r2SCAN run on sodium cesium niobium oxide Na2CsNbO4 [I-42m], keeping the Na2TlNbO4 lattice (remark: without LO-TO splitting) finished: highest-frequency Γ mode without LO–TO splitting = 825 cm-1
PBEsol run on Be2Ge2P3Sb [C2] (remark: without LO-TO splitting) finished: highest-frequency Γ mode without LO–TO splitting = 600 cm-1
GFN1-xTB (tight binding) run on NbWSSe3 [P3m1], +1.6% (0001) biaxial strain, out-of-plane dimension fixed (remark: doubtful: it relaxed to a cell whose proportions differ from the given one's by over 8%; without LO-TO splitting) finished: highest-frequency Γ mode without LO–TO splitting = 313 cm-1
PBEsol run on Hf-Cu-Zn compound HfCu2Zn [P4/mmm] (remark: without LO-TO splitting) finished: highest-frequency Γ mode without LO–TO splitting = 186 cm-1
r2SCAN run on LaSeF [P-6m2] (remark: without LO-TO splitting) finished: highest-frequency Γ mode without LO–TO splitting = 305 cm-1
r2SCAN run on SbAlB2P4 [Pm] (remark: without LO-TO splitting) finished: highest-frequency Γ mode without LO–TO splitting = 683 cm-1
MACE-MPA-0 (machine-learned potential) run on yttrium lutetium boride Y3LuB4 [Cm] (remark: without LO-TO splitting) finished: highest-frequency Γ mode without LO–TO splitting = 902 cm-1
PET-MAD-S 1.6+D3(BJ) (machine-learned potential) run on TaP [I41md], -0.8% uniaxial strain along [110] (remark: without LO-TO splitting) finished: highest-frequency Γ mode without LO–TO splitting = 406 cm-1; vs experiment: unstrained TaP (I41md): highest zone-centre phonon = 411 cm⁻¹ (single crystal, Raman at room temperature)
PET-OMat-S (machine-learned potential) run on scandium yttrium nitride Sc2YN3 [Cmcm] (remark: without LO-TO splitting) finished: highest-frequency Γ mode without LO–TO splitting = 568 cm-1
HISS+SOC run on tungsten hydride WH [P6_3/mmc], -1.5% (0001) biaxial strain (remark: without LO-TO splitting) finished: highest-frequency Γ mode without LO–TO splitting = 1097 cm-1
EAM (force field) run on ordered Ta5Mo0.5W0.5 [C2/m], -1.5% (001) biaxial strain (remark: without LO-TO splitting) finished: highest-frequency Γ mode without LO–TO splitting = 209 cm-1
PBEsol run on tetragonal SrHfO3 [I4/mcm] (remark: without LO-TO splitting) finished: highest-frequency Γ mode without LO–TO splitting = 817 cm-1
r2SCAN run on Mn-Co-In compound Mn2CoIn [P4mm] (remark: without LO-TO splitting) finished: highest-frequency Γ mode without LO–TO splitting = 246 cm-1
PBEsol run on Ce2CuO4 [Cmce] (remark: without LO-TO splitting) finished: highest-frequency Γ mode without LO–TO splitting = 595 cm-1
BEEF-vdW run on AcSCl [F-43m], +1% (111) biaxial strain, out-of-plane dimension fixed (remark: without LO-TO splitting) finished: highest-frequency Γ mode without LO–TO splitting = 208 cm-1
r2SCAN run on scandium rhodium telluride ScRhTe [F-43m] (remark: without LO-TO splitting) finished: highest-frequency Γ mode without LO–TO splitting = 224 cm-1
r2SCAN run on Hg2Zn3S2Te3 [Imm2] (remark: without LO-TO splitting) finished: highest-frequency Γ mode without LO–TO splitting = 270 cm-1
HSE06 run on Sc3As2S [Immm], at 10 GPa (remark: without LO-TO splitting) finished: highest-frequency Γ mode without LO–TO splitting = 337 cm-1
SevenNet-0 (machine-learned potential) run on LaZnAl [Imm2], +2% biaxial strain in the (001) plane (remark: without LO-TO splitting) finished: highest-frequency Γ mode without LO–TO splitting = 217 cm-1
HSE06 run on Hg-Al compound HgAl2 [Fm-3m], keeping the AuAl2 lattice (remark: without LO-TO splitting) finished: highest-frequency Γ mode without LO–TO splitting = 285 cm-1
PBEsol run on CaH4S2Br2 [C2/m] (remark: without LO-TO splitting) finished: highest-frequency Γ mode without LO–TO splitting = 2446 cm-1
PET-OMat-S (machine-learned potential) run on Y-Zr-Rh compound YZr2Rh3 [P4/mmm] (remark: without LO-TO splitting) finished: highest-frequency Γ mode without LO–TO splitting = 192 cm-1
MACE-MPA-0 (machine-learned potential) run on hafnium molybdenum nitride HfMo3N4 [I4/mmm] (remark: without LO-TO splitting) finished: highest-frequency Γ mode without LO–TO splitting = 444 cm-1
r2SCAN+D3(BJ) run on Ti3S3Se2Te [R3], uniaxial ε_[0001] = +3.6%, ε_⊥ = 0 (remark: without LO-TO splitting) finished: highest-frequency Γ mode without LO–TO splitting = 363 cm-1